First-principles data

Q: What does PET-OMat-S (machine-learned potential) give for Sn4Si4C5Ge3 (P3m1) (remark: doubtful: it includes the strain energy of another functional's geometry)?
A: The formation energy is 0.4 eV per atom.

Q: What does DFT (LDA) give for HgCdCl2Br2 (P21/m) (P21/m chemical order, 0% hetero-pairs) (remark: doubtful: it includes the strain energy of another functional's geometry)?
A: The formation energy is -0.9 eV per atom.

Task: estimate the PET-OMat-S+D3(BJ) (machine-learned potential) result for Y4Sb2Te3 (P-43m).
Answer: formation energy -0.7 eV per atom

Q: What does DFT (LDA) give for K2AgInCl6 (Fm-3m)?
A: The formation energy is -1.5 eV per atom.

Task: estimate the optB88-vdW result for In6P5As (Cm).
Answer: formation energy -0.2 eV per atom

Task: estimate the DFT (LDA) result for Mo4S6SeTe (P3m1) (remark: doubtful: it includes the strain energy of another functional's geometry).
Answer: formation energy -0.9 eV per atom

Q: What does MACE-MPA-0 (machine-learned potential) give for SrCs3 (Pm-3m)?
A: The formation energy is 0.1 eV per atom.

Task: estimate the DFT (PBE) result for CuPt-ordered Ga2AsSb (R3m) (remark: doubtful: it includes the strain energy of another functional's geometry).
Answer: formation energy -0.2 eV per atom

Task: estimate the DFT (r2SCAN) result for PbB2SnO6 (R-3) (remark: doubtful: it includes the strain energy of another functional's geometry).
Answer: formation energy -2.2 eV per atom

Q: What does MACE-MPA-0 (machine-learned potential) give for TiZrSe4 (P-4m2)?
A: The formation energy is -0.9 eV per atom.

When PtNi (P4/mmm) is measured, the formation enthalpy is -19 kJ/mol (298 K, calorimetry).
Q: What does DFT (PBE) give for PtNi (R-3m)?
A: The formation energy is -0.1 eV per atom.

Task: estimate the LAK result for InAl2Sc3N6 (P-1) (P-1 chemical order, 36% hetero-pairs) (remark: doubtful: it includes the strain energy of another functional's geometry).
Answer: formation energy -1.4 eV per atom

Task: estimate the PBE+D3(BJ) result for Al2AsSb (R3m).
Answer: formation energy -0.2 eV per atom

Task: estimate the SevenNet-0 (machine-learned potential) result for BiHg2Br (R3m) (remark: doubtful: it includes the strain energy of another functional's geometry).
Answer: formation energy -0.1 eV per atom

Q: What does DFT (r2SCAN) give for TiRbOSe (Pmm2) (remark: doubtful: it includes the strain energy of another functional's geometry)?
A: The formation energy is -1.8 eV per atom.

Q: What does DFT (LDA) give for Ga2Cu2SSe3 (P3m1)?
A: The formation energy is -0.2 eV per atom.

Task: estimate the optB88-vdW result for ZrHf3Si2Ge2 (Pmm2) (remark: doubtful: it includes the strain energy of another functional's geometry).
Answer: formation energy -0.4 eV per atom

Task: estimate the PW91 result for InScO3 (Cm) (remark: doubtful: it includes the strain energy of another functional's geometry).
Answer: formation energy -2.5 eV per atom

Task: estimate the DFT (PBE) result for WMoSi4 (P2) (remark: doubtful: it includes the strain energy of another functional's geometry).
Answer: formation energy -0.4 eV per atom

Task: estimate the r2SCAN+rVV10 result for SnPdCoAg (Pm) (remark: doubtful: it includes the strain energy of another functional's geometry).
Answer: formation energy 0.0 eV per atom

Task: estimate the r2SCAN+D3(BJ) result for Mg2GeSiO6 (R3) (remark: doubtful: it includes the strain energy of another functional's geometry).
Answer: formation energy -2.7 eV per atom

As measured, NaHF2 (R-3m) has a formation enthalpy of -920.5 kJ/mol (298.15 K, evaluated thermochemical table).
Q: What does PET-MAD-S 1.6+D3(BJ) (machine-learned potential) give for NaHF2 (R-3m)?
A: The formation energy is -2.4 eV per atom.

Q: What does PBE+D3 give for Ga2Se2Te (R-3m)?
A: The formation energy is -0.4 eV per atom.

Task: estimate the DFT (PBEsol) result for TaRuBa2O6 (P4/mmm).
Answer: formation energy -2.6 eV per atom

Task: estimate the DFT (PBEsol) result for MoTiZr2N4 (I-4m2).
Answer: formation energy -1.5 eV per atom

Task: estimate the SevenNet-0 (machine-learned potential) result for Ta2N2PF (Pc) (remark: doubtful: it includes the strain energy of another functional's geometry).
Answer: formation energy -1.2 eV per atom

Task: estimate the PET-OMat-S (machine-learned potential) result for CdGeS3 (R3m) (remark: doubtful: it includes the strain energy of another functional's geometry).
Answer: formation energy -0.1 eV per atom

Task: estimate the DFT (LDA) result for CsMgI3 (P63/mmc) (remark: doubtful: it includes the strain energy of another functional's geometry).
Answer: formation energy -1.6 eV per atom

Task: estimate the vdW-DF-C09 result for Mg4CdS5 (I-4m2).
Answer: formation energy -1.5 eV per atom

Task: estimate the DFT (LDA) result for ReMoSSe3 (P3m1) (remark: doubtful: it includes the strain energy of another functional's geometry).
Answer: formation energy -0.5 eV per atom

When ScAu2 (I4/mmm) is measured, the formation enthalpy is -250.2 kJ/mol (high-temperature direct synthesis calorimetry).
Task: estimate the DFT (LDA) result for ScAu2 (I4/mmm).
Answer: formation energy -0.9 eV per atom

Q: What does DFT (PBEsol) give for Al2CTe (R3m)?
A: The formation energy is 0.1 eV per atom.